First-principles data

Crystal	Space group	System	Functional	Remark	Result	measured
TiSnS2Te2	P-3m1	-	LDA	doubtful: it relaxed to a cell whose proportions differ from the given one's by over 8%	D(E) averaged from about 0.2 eV below to about 0.2 eV above EF 0.534 states/eV per atom	-
hexagonal GeSb₄Te₇	P3̄m1, trigonal	-	r2SCAN+rVV10	-	a 4.275 Å; cell parameter along the c axis 24.09 Å; density ρ 6.326 g/cc; mean nearest-neighbor separation 3.010 Å; distance from antimony to the closest atom in its first coordination shell 2.998 Å; distance from antimony to the furthest atom in its first coordination sphere 3.178 Å	a = 4.25, c = 23.852 Å (trigonal), density 6.503 g/cm³ (trigonal, calculated from lattice parameters)
chalcostibite CuSbS₂	-	uniaxially strained by -2.4% along [010]	PBEsol	-	atomic volume 19.8 Å³ per atom	unstrained CuSbS2 (Pnma): volume 20.70 Å³/atom (diffraction)
W₂Ag₄CuNi	P4/nmm, tetragonal	-	r2SCAN	-	D(E) averaged from about 0.4 eV below to about 0.4 eV above EF 0.976 states/eV per atom	-
Zr3W2	I4/mmm	-	OFR2	-	theoretical E_gap 0.00 eV	-
MnAuPd	I4mm, tetragonal	-	LDA	not the ground state	magnetization M 1.33 μ_B/atom	-
Ca₂AuZn₂	Immm, orthorhombic	-	PET-OMat-S (machine-learned potential)	-	lowest optical phonon frequency at Γ (imaginary shown as negative) 40.46 cm⁻¹	-
KP₃O₈	C2/m, monoclinic	-	HSE06	-	atomic volume 12.5 Å³ per atom	-